Simulation summary

GGA-PBEsol run on Al in Fm-3m, at 5 GPa finished: atomic volume = 15.3 Å^3/atom; vs expt.: Al (Fm-3m) at ambient pressure: volume = 16.60 Å³/atom (diffraction)
rigid-ion Morse (force field) run on MgZn2O3 in I-4m2, tetragonal finished: atomic volume = 11.8 Å^3/atom
DFT-LDA run on ordered Si0.5Sn0.5 in P-6m2, hexagonal, -1.6% biaxial strain in the (0001) plane finished: atomic volume = 25.5 Å^3/atom
PET-OMAD-S (machine-learned potential) run on RuCu2Al in Fm-3m, cubic finished: atomic volume = 12.5 Å^3/atom
GGA-PBEsol run on AlB2-type TaB2 in P6/mmm, hexagonal, at 3 GPa finished: atomic volume = 9.0 Å^3/atom; vs expt.: TaB2 (P6/mmm) at ambient pressure: volume = 8.93 Å³/atom (diffraction)
DFT-LDA run on Tc in Fm-3m finished: atomic volume = 13.9 Å^3/atom; vs expt.: Tc (P63/mmc): volume = 14.30 Å³/atom (diffraction)
DFT-LDA run on CsCl-type KBr finished: atomic volume = 28.1 Å^3/atom; vs expt.: KBr (Fm-3m): volume = 35.69 Å³/atom (diffraction)
PET-OMat-S (machine-learned potential) run on half-Heusler NaZnAs finished: atomic volume = 21.4 Å^3/atom